FrNb3O8 (R-3c) | HSE06 | volume 19.4 Å³ per atom
PbCu<sub>2</sub>O<sub>2</sub> (C2/c, no. 15), temperature: 900, bands: hse06, carriers: electrons, doping: 19 | perturbation theory (r2SCAN+U) | electronic permittivity, as AMSET was given it 7.0
ThOTe (P4/nmm, no. 129) | r2SCAN+rVV10 | energy of formation -2.93 eV per atom
LiPt<sub>2</sub> (R-3m, no. 166) | rev-vdW-DF2 | energy of formation -0.36 eV per atom
Sr<sub>2</sub>Te<sub>5</sub>Cl<sub>2</sub> (P2<sub>1</sub>/c, no. 14) | r2SCAN | width of the hyperbolic range of photon energy 3.38 eV | chroma C* 4 | lightness L* 84 | redness a* -1 | yellowness b* 4 | least plasma energy over polarisations 0.01 eV
ordered VFe<sub>2</sub>Ge<sub>0.5</sub>Si<sub>0.5</sub> (Pmmm, no. 47) | r2SCAN | largest atomic moment 2.59 μB | magnetisation 1.06 T | size of the spin polarisation at Fermi level 10 % | lead of parallel spins over the best other order 72 meV per magnetic atom
BaCuAuO4 (C2/m), (10-1) surface | r2SCAN+rVV10 | ionization potential 5.22 eV
MgSeS (R3m) | MPB, on r2SCAN with the gap of HSE06 (remark: the shortest wavelength that was tried) | shortest wavelength at which a waveguide's dispersion is anomalous 1023 nm
Co<sub>2</sub>C (Pnnm, no. 58) | r2SCAN | ratio of the second-greatest to the greatest of the three principal plasma energies 0.87 | share of sunlight that a flat surface absorbs 45 % | transmittance of daylight through a film 10 nm thick 23 % | plasmonic quality −ε1/ε2 at 633 nm 0.00 | reflectance at 633 nm 50 % | contrast of the reflectance between polarisations at 633 nm 4 points
RbPbAt<sub>3</sub> (R3c, no. 161) | r2SCAN with spin-orbit coupling | spin splitting at the conduction edge in r2SCAN 129 meV | linear coefficient of the conduction edge's spin splitting in r2SCAN 2.13 eV Å | share of Rashba's pattern in the conduction edge's spins in r2SCAN 100 % | share of the conduction edge's spins on one axis in r2SCAN 50 % | overall share of the conduction edge's spins on one axis in r2SCAN 50 % | valley splitting of the valence edge in r2SCAN 0.000 meV
ScZr<sub>2</sub>N<sub>2</sub>S<sub>2</sub> (R-3m, no. 166), spin-orbit: if heavy | r2SCAN with the coupling to phonons | Sommerfeld coefficient γ in r2SCAN, with any correction for spin-orbit coupling 5.68 mJ/(mol K²)
K<sub>2</sub>In<sub>2</sub>BiSb (C2/m, no. 12) | r2SCAN+rVV10 | transmittance of daylight through a film 10 nm thick 30 % | plasmonic quality −ε1/ε2 at 1550 nm 0.00 | reflectance at 1550 nm 36 % | contrast of the reflectance between polarisations at 1550 nm 6 points
La2AlI3 (P-3m1), (0001) surface | r2SCAN | surface energy 0.03 J/m²
Co6Al5Ge (Cmmm) | r2SCAN | density 6.79 g/cm³ | energy above competing phases 9 meV/atom | cohesive energy 4.64 eV/atom | states at Fermi level 0.23 per eV per atom
Ru5Si3 (Pbam), spin-orbit: if heavy | r2SCAN | logarithmic mean energy of the phonons that couple in r2SCAN, with any correction for spin-orbit coupling 15.9 meV | London penetration depth without defects in r2SCAN, with any correction for spin-orbit coupling 84 nm | coherence length without defects in r2SCAN, with any correction for spin-orbit coupling 45 nm | spread of the superconducting gap over the Fermi surface in r2SCAN, with any correction for spin-orbit coupling 35 % | product of λ and the phonons' mean square energy in r2SCAN, with any correction for spin-orbit coupling 316 meV²
ZrP (Fm-3m) | r2SCAN | volume 18.5 Å³ per atom [experiment: volume 18.30 Å³/atom (diffraction)]
Li2SrCaCu2Si2S8 (P1), (010) surface | r2SCAN | surface energy 0.34 J/m²
NH<sub>4</sub>In<sub>4</sub>IBr<sub>4</sub> (P-4, no. 81) | DD-RSH-CAM with spin-orbit coupling | calculated band gap 2.31 eV
MgMn<sub>4</sub>S<sub>5</sub> (R-3m, no. 166) | r2SCAN | energy of formation -1.19 eV per atom
Bi<sub>4</sub>Ta<sub>6</sub>Nb<sub>12</sub>O<sub>13</sub> (P4/mmm, no. 123) | r2SCAN | density 9.76 g/cm³ | energy above competing phases 65 meV/atom | cohesive energy 6.47 eV/atom | states at Fermi level 0.39 per eV per atom
ordered Ga<sub>0.75</sub>Al<sub>0.25</sub>N(100) slab (Pmn2<sub>1</sub>, no. 31) | r2SCAN | surface energy 2.10 J/m²
KBaTiNbO<sub>6</sub> (Pmn2<sub>1</sub>, no. 31) | r2SCAN | net moment 0.00 μB per atom
Ni<sub>2</sub>IrSn<sub>4</sub> (R-3m, no. 166), spin-orbit: if heavy | the Boltzmann equation for a metal (on r2SCAN's electron-phonon coupling, with PBEsol's spin-orbit correction) | phonon-limited resistivity at 300 K in r2SCAN, with any correction for spin-orbit coupling 10.20 μΩ cm | phonon-limited resistivity at 300 K along the best direction 8.07 μΩ cm | ratio of the highest to the lowest resistivity by direction 2.67 | mean free path of electrons at 300 K in r2SCAN, with any correction for spin-orbit coupling 13.1 nm | Drude lifetime of the electrons at 300 K in r2SCAN, with any correction for spin-orbit coupling 16.0 fs | resistivity at 300 K of a square wire 8 nm wide in r2SCAN, with any correction for spin-orbit coupling 19.7 μΩ cm
CaPbTi<sub>2</sub>O<sub>6</sub> (Pmn2<sub>1</sub>, no. 31) | r2SCANh | volume 11.7 Å³ per atom